Computed values

vdW-DF-C09 gives monoclinic Zr₂Mo₂S₇Br (space group Pm, monoclinic) (close dopant pair) (remark: doubtful) a density of states within about 0.4 eV of the Fermi level of 0.327 states/eV per atom.

rev-vdW-DF2 gives a neutral H monovacancy in boehmite (HAlO₂) (space group Cmc2₁, orthorhombic) (supercell of 32 atoms) a net spin moment of the cell of 1 μB and a largest spin moment on one atom of 0.488 μB.

PBE+D4 predicts that a (110)-oriented surface of halite (NaCl) (15.8 Å thick) has an electron affinity of 1.93 eV. When NaCl (Fm-3m) is measured, the electron affinity is 0.8 eV (published photoelectric threshold minus luminescence-excitation gap).

r2SCAN predicts that a (110)-oriented surface of dreyerite (BiVO₄) (7.7 Å thick) has an ionization energy of 7.72 eV.